DFT results

Formula  Symmetry  System  Method  Atomic volume [A^3/atom]  lab value
InZn2LiSe4  Pc, no. 7  -  r²SCAN  24.4  -
Na2UF8  I4/mmm  -  r²SCAN  14.4  -
TiGeSb  P4/nmm, no. 129  -  GGA-PBE  19.1  volume 18.76 Å³/atom (295 K, diffraction)
ScLa3O6  R-3, no. 148  -  HSE  16.4  -
Lu2TeO6  P42/mnm  -  GGA-PBE  13.4  -
Fe4Ac3LaO12  P42/mmc, no. 131  -  r2SCAN+U  12.6  -
IrTeI  F-43m  -  r2SCAN+D4  29.6  -
VFeCoO5  P-1, no. 2  -  r2SCAN+U  11.3  -
lutetium iron garnet (Fe5Lu3O12)  -  -  r2SCAN+U  11.6  -
CaSc3O5  Cmcm  -  GGA-PBE  12.0  -
W3TaC  P4/nmm, no. 129  no spin  r²SCAN  14.1  -
K3Sb2  P4/mbm, no. 127  -  r²SCAN  41.2  -
Sc2Rh2Ge  I4/mmm  -  r²SCAN  19.1  -
In3IrMgCe  Cmcm, no. 63  -  r²SCAN  23.5  -
CrF3  I4132, no. 214  -  r2SCAN+U  18.3  -
AlYGe  Pnma, no. 62  -  r²SCAN  20.2  AlYGe (Cmcm): volume 20.31 Å³/atom (diffraction)
Cs2HgGeO4  I-4  -  r2SCANh  19.6  -
CeTe  Cmcm  -  GGA-PBE  31.2  CeTe (Fm-3m): volume 31.95 Å³/atom (diffraction)
ordered UAs0.5P0.5  R-3m, no. 166  -  GGA-PBE  22.8  -
Na2GeP2  Ibam  -  r²SCAN  23.1  -
CsI2Br  Pmn21, no. 31  -  HSE  57.1  -
Mn2Li2OS2  I4/mmm, no. 139  -  r²SCAN  15.0  -
MnRa2O4  Fmm2, no. 42  -  r²SCAN  16.0  -
AlSbO3  C2/m, no. 12  -  GGA-PBE  17.2  -
tetragonal ZrOS  P4/nmm, no. 129  -  r²SCAN  13.8  ZrOS (P213): volume 15.40 Å³/atom (diffraction)
Ir2CoFe  P4/mmm, no. 123  -  r²SCAN  13.1  -
SnBeF4  P21/m, no. 11  -  r2SCAN+rVV10  13.8  -
ThSbS  Pnma, no. 62  -  r²SCAN  26.1  -
Os2AlLiO8  Cmmm, no. 65  -  r²SCAN  10.1  -
Mn2LiAs2  Immm, no. 71  -  r²SCAN  21.3  -
GdLiRb2Cl6  Fm-3m, no. 225  -  r2SCAN+rVV10  27.4  -
Cr3LiCs2F10  P-1, no. 2  -  r2SCAN+U  15.7  -